First-principles data

When ordered Sn0.375Ge0.625 (space group P3m1) (under uniaxial strain of -1% in the [1-100] direction) is calculated with PBE, the E_strained − E_unstrained is 0.719 meV atom⁻¹ and the uniaxial stress (+ tensile, − compressive) is -0.804 GPa.
We ran PBEsol on ordered Zn0.5Cd0.5Te (space group P-4m2) and found that its atomic volume is 31.8 Å3/atom.
When hcp Ni is calculated with revPBE, the density of states within about 0.2 eV of the Fermi energy is 2.104 states/eV per atom, the spin polarization ratio near the Fermi energy is -84.01 % and the largest local magnetic moment (spin contribution) is 0.675 μ_B. Experiment gives Ni (Fm-3m) an ordered moment of 0.6 μB (for Ni, reduced to saturation at 0 K).
We ran optB88-vdW on Zr2CN (space group R-3m) (keeping the Ti2CN lattice) and found that its density of states within about 0.2 eV of the Fermi energy is 0.210 states/eV per atom and its mean Fermi velocity ⟨vF⟩ is 9.240 10⁵ m/s.
When ReNbTe4 (space group P3m1) (under an applied pressure of 3 GPa) is calculated with rev-vdW-DF2, the calculated VBM–CBM gap is 0.00 eV.
We ran r²SCAN+D3(BJ) on MnC2O6 (space group P21/c) ((001) in-plane biaxial strain of +1.2%) and found that its largest local magnetic moment (spin contribution) is 3.000 μ_B, its E_strained − E_unstrained is -0.068 meV atom⁻¹ and its mean in-plane stress (negative in compression) is 0.211 GPa.
When TiSiC2 (space group P63mc) is calculated with PBEsol, the calculated VBM–CBM gap is 0.98 eV.
When AlTaO4 (space group I41/amd) is calculated with PBEsol, the mass density is 7.118 g/cc, the average nearest-neighbor distance is 1.779 angstrom, the lattice parameter a is 6.398 angstrom, the c is 6.199 angstrom and the average distance from the Al site to its 4 nearest neighbors is 1.733 angstrom. In the lab, AlTaO4 (alumotantite, Pbcn) shows a density of 7.47 g/cm³.
We ran PBE on fluorite TiO2 (space group Fm-3m) and found that its conduction-band effective mass is 0.75 m_0. In experiments on TiO2 (anatase, I41/amd), the electron mass is 1 m_e (smallest effective mass, slightly oxygen-deficient).
We ran PBE on VTaNb2N4 (space group P4/mmm) (remark: doubtful: it includes the strain energy of another functional's geometry) and found that its ΔEf is -1.13 eV/atom.
We ran Stillinger-Weber (force field) on ordered Cd0.8Hg0.2S (space group Imm2) ((001) in-plane biaxial strain of +1%) (remark: without LO-TO splitting) and found that its highest phonon wavenumber at q = 0 (without LO–TO splitting) is 377 1/cm.
When CeCu2SiGe (space group I4mm) is calculated with PBEsol, the atomic volume is 16.3 Å3/atom.